Computed values

Within the Boltzmann equation for a metal (on r2SCAN's electron-phonon coupling, with PBEsol's spin-orbit correction), ScZr4Os5 (C2/m) is found to have a conduction-electron mean free path at 300 K calculated with r2SCAN plus any correction for spin-orbit interaction of 59.4 nm, a r2SCAN electron-phonon resistivity at 300 K, SOC-corrected where applicable of 3.41 μΩ cm, a r2SCAN resistivity of a square wire of width 8 nm at 300 K, including any spin-orbit correction of 25.5 μΩ cm, a Drude transport lifetime τ_tr at T = 300 K of 63.1 fs, a ρ_max/ρ_min over directions (r2SCAN, SOC-corrected where applicable) of 1.07 and a r2SCAN electron-phonon resistivity at 300 K in the lowest-resistivity direction, including any SOC correction of 3.27 μΩ cm.
Ba2Ge4Te3Se7 (R32) was studied in r2SCAN+rVV10, where its theoretical density equals 5.01 g/cm³, its energy relative to competing phases equals 48 meV atom⁻¹ and its E_coh equals 3.70 eV per atom.
Within r2SCAN+rVV10, V6SiAs (Pm-3) is found to have a formation energy of -0.55 eV per atom.
NaY2S3 (P63/mmc) was studied in r²SCAN, where its magnetic moment per atom equals 0.07 μB/atom.
TaP (tantalum monophosphide) (P-6m2) was studied in a learned potential, harmonic, on a structure that the potential relaxed and DFT didn't, where its lowest zone-center optical phonon frequency (MLIP, imaginary shown as negative) equals 341 1/cm, its MLIP highest zone-center phonon frequency without the non-analytical correction equals 371 1/cm, its minimum phonon frequency over cell-doubling q-points with a machine-learned interatomic potential (negative values denote imaginary frequencies) equals 107 1/cm, its largest imaginary phonon frequency from a machine-learning potential (given as negative, 0 if none) equals 0 1/cm, its maximum phonon frequency (machine-learning potential) equals 418 1/cm and its average vibrational frequency calculated with a machine-learned force field equals 259 1/cm. In the lab, TaP (I41md) shows a highest zone-centre phonon of 411 cm⁻¹ (single crystal, Raman at room temperature).
NaWO2N (C2/c) was studied in r2SCAN+rVV10, where its bulk modulus B equals 37 GPa.
Within r²SCAN, Pb4Sn2TaAsO13 (P21) (temperature: 300) is found to have a c-axis κ_lat at 300 K from first-principles Boltzmann transport (r²SCAN) of 1.21 W m⁻¹ K⁻¹.
Na4Ca4Mn8Sn3Sb5 (P4mm) was studied in r2SCAN, from the elastic constants, where its v_L (polycrystal) equals 3.97 km s⁻¹, its polycrystalline shear wave velocity v_s equals 2.33 km s⁻¹ and its θ_D from the elastic constants C_ij equals 262 K.
Within HSE, Lu2Be2CoAlO8 (P21/c) is found to have a calculated energy gap of 4.33 eV.
4H-zinc(II) sulfide (temperature: 300) was studied in r²SCAN, where its highest principal lattice thermal conductivity (LTC) at 300 K from an r2SCAN phonon BTE calculation equals 31.51 W m⁻¹ K⁻¹, its mean κ_lat at 300 K with no phonon–isotope scattering (r2SCAN phonon BTE) equals 33.64 W m⁻¹ K⁻¹, its four-phonon contribution to the total scattering rate of heat-carrying phonons at 300 K (BTE, r2SCAN) equals 17.6 %, its Λ_50 at 300 K (phonon BTE, r2SCAN) equals 332.1 nm, its lattice thermal conductivity along the a axis at 300 K from the Boltzmann transport equation with r2SCAN equals 31.51 W m⁻¹ K⁻¹ and its κ_lat,b (300 K, BTE, r2SCAN) equals 31.51 W m⁻¹ K⁻¹. In the lab, ZnS (wurtzite, P63mc) shows a thermal conductivity of 27 W/(m K) (in the basal plane).
MgCu4As2 (R-3m) was studied in r²SCAN, where its transport spin polarization (negative if minority spins dominate) equals 0.00 %, its min. plasma freq. over all directions equals 3.68 eV, its ω_p (maximum over directions) equals 3.97 eV, its resistivity–MFP product equals 23.6 10⁻¹⁶ Ω m², its ρ_0λ along the optimal transport axis equals 22.6 10⁻¹⁶ Ω m² and its product of bulk resistivity and mean free path along the least favourable axis equals 26.1 10⁻¹⁶ Ω m².
The (10-10) surface of GaGeCN (P3m1) was studied in r²SCAN (remark: may be polar), where its specific surface energy equals 2.22 J/m^2.
the (112) LiNiRhSb surface (P4/nmm) (without spin polarization) was studied in r²SCAN, where its specific surface energy equals 1.01 J/m^2.
Pt2Ga2O7 (P2/m) was studied in HSE, where its 300 K lattice thermal conductivity (LTC) along a from the Peierls–Boltzmann equation using HSE06 equals 7.82 W m⁻¹ K⁻¹, its BTE-calculated LTC along the b axis at 300 K using HSE06 equals 22.76 W m⁻¹ K⁻¹, its lattice thermal conductivity along the c axis at 300 K (BTE, HSE06) equals 7.44 W m⁻¹ K⁻¹, its MFP below which phonons contribute 50% of κ_lat at 300 K (HSE06, BTE) equals 54.9 nm, its direction-averaged LTC in the isotopically pure limit at 300 K (phonon BTE at the HSE06 level) equals 12.73 W m⁻¹ K⁻¹ and its τ_4ph⁻¹/τ_tot⁻¹ for heat-carrying phonons at T = 300 K (HSE06, Boltzmann equation) equals 4.8 %.
YSiHBrF3 (Cmcm) was studied in r2SCAN with independent particles and HSE06's gap, where its Abbe number equals 16.3, its spread in the absorption edge across light polarizations equals 2.78 eV, its electronic contribution to the relative permittivity at the independent-particle level equals 2.75, its theoretical maximum solar cell efficiency for a film 500 nm thick equals 1.2 % and its abs. coeff. (589 nm) equals 0.00 per μm.
Sc(C2H3O3N2)(OH)F (P21) was studied in HSE, where its magnetic moment per atom equals 0.00 μB/atom.
Within r²SCAN, the (101) LaAcAl2O6 surface (P4/mmm) (terminated at a different atomic plane) is found to have a specific surface energy of 2.83 J/m^2.
Ag2InAlTe4 (I-4) (temperature: 900, bands: hse06, carriers: electrons, doping: 19) was studied in strained cells' levels (r2SCAN, without spin-orbit coupling), where its CBM deformation potential E_def equals 5.4 eV.
Within r2SCAN+rVV10, the (11-1) Li2TiSe3 surface (C2/m) is found to have a specific surface energy of 0.50 J/m^2.
Cd9Ga4Te11 (Pmm2) was studied in r2SCAN+rVV10, where its calculated Kane energy parameter of the lowest vertical band-to-band transition equals 1.86 eV.
WO3 (tungstic oxide) (Pnma) was studied in r2SCAN+rVV10, where its calculated energy gap equals 1.69 eV. In experiments on WO3 (P21/c), the band gap is 2.6 eV (n-type).
ZrNb2C3 (Immm) was studied in r²SCAN, where its formation energy equals -0.77 eV per atom.
Within r²SCAN, BaEuF4 (R-3m) is found to have a bulk modulus B of 68 GPa.
Within HSE, Be2(NH3)B4N4F4 (R3) is found to have a hole Fermi surface complexity factor (HSE06) of 7.1, a HSE06 hole effective mass along the lightest direction of 0.64 m₀, a HSE06 minimum direct VB1–VB2 splitting near the VBM of 2.56 eV, an assured N_v*K* for holes (HSE06) of 7.1 and an assured valence-band density of states effective mass at the HSE06 level of 3.53 m₀.